At the PBEsol+D3(BJ) level, ordered In₀.₇₅Ga₀.₂₅Te₀.₂₅Se₀.₅S₀.₂₅ (P2/m, monoclinic) (remark: doubtful: it includes the strain energy of another functional's geometry) shows a mixing energy relative to Ga₄TeSe₂S and In₄TeSe₂S in the P2/m structure of 23.91 meV per atom. At the DFT (PBEsol) level, MnFe3Co (Imm2) (remark: doubtful) shows an average volume per atom of 10 Å³ per atom. According to DFT (PBEsol), a neutral Sb vacancy (site 2 of 6) in InGa7As2Sb6 (P1) (32-atom cell) has a theoretical E_LUMO − E_HOMO of 0.000 eV. According to HISS, Pt substituting for Pd in a sheet of PdSnSe4 (1 in 6) has a theoretical maximum bandgap in the neighbourhood of the Fermi energy of 1.404 eV and a theoretical E_LUMO − E_HOMO of 1.404 eV. According to r2SCAN meta-GGA, a neutral Sc vacancy in ScTiCu4Al2 (P4/mmm) (32-atom cell) has a D(E) averaged from about 0.4 eV below to about 0.4 eV above EF of 0.399 states/eV per atom. According to DFT-LDA, NaAuC2 (P4/mmm) has an average volume per atom of 17 Å³ per atom. At the DFT (PBEsol) level, Ba₂CaSeO₆ (110) (Fm3̄m, cubic) (11.5 Å slab) shows a CBM depth below vacuum of 3.2 eV. According to PET-MAD-S 1.6 (machine-learned potential), GePbC (112̄0) (P3̄m1, trigonal) (7.7 Å slab) has a surface energy σ of 1.0 J m⁻². At the HSE06 hybrid DFT level, CdHg₅S₃Se₃ (Cm, monoclinic) (remark: doubtful: it includes the strain energy of another functional's geometry) shows a mixing energy relative to Hg₂SSe and Cd₂SSe in the R3m structure of 4.901 meV per atom. According to HSE06 hybrid DFT, PbO (P2₁2₁2₁, orthorhombic) has an average volume per atom of 21 Å³ per atom. When PbO (P4/nmm) is measured, the volume is 19.64 Å³/atom (2 K, diffraction). At the optB88-vdW level, Ca₃Pd₂As₄ (110) (C2/m, monoclinic) (8.1 Å slab) (remark: doubtful: it includes the strain energy of another functional's geometry) shows a surface energy σ of 0.9 J m⁻². At the r2SCAN meta-GGA level, Sr₂Pt₃Zn₆ (101̄0) (P6̄2m, hexagonal) (6.7 Å slab) shows a work function Φ of 3.2 eV. At the r2SCAN meta-GGA level, ordered Hf₄.₅Ti₀.₅N₂ (P1, triclinic) (large pair separation) shows a D(E) averaged from about 0.4 eV below to about 0.4 eV above EF of 0.529 states/eV per atom and a pair interaction energy (negative = attractive) of -0.026 eV. According to r²SCAN-L, Re substituting for Si in Ti5Si3 (P63/mcm) (1 in 12) (remark: doubtful: it includes the strain energy of another functional's geometry) has a substitutional energy of 2.2 eV. According to DFT (PBEsol), CaNi₄Ge₆ (001) (I4̄2m, tetragonal) (13.1 Å slab) has a surface energy σ of 0.8 J m⁻². At the HSE06 hybrid DFT level, a neutral Rh antisite on the Zr site (RhZr) in Zr₃IrRhAuZn₃ (P3, trigonal) (supercell size: 27 atoms, reference: pure elements) (remark: doubtful: it includes the strain energy of another functional's geometry) shows an E_form of 1.6 eV.